DFT results

Q: What does SG4 give for Cu$_{2}$K$_{2}$S$_{4}$Zr (space group #12) (at the lattice parameters of K$_{2}$ThCu$_{2}$S$_{4}$)?
A: The computed minimum direct energy gap is 0.355 eV.

Experimentally, GaTe0.5Se0.5 (alloy, monoclinic, C2/m) has a band gap of 1.8 eV (nanostructure, photoluminescence).
Task: estimate the rev-vdW-DF2 result for ordered GaTe$_{0.5}$Se$_{0.5}$ (space group #164) (under 4 GPa) (remark: doubtful: the gap is so narrow that the bands may be crossed or inverted).
Answer: computed minimum direct energy gap 0.252 eV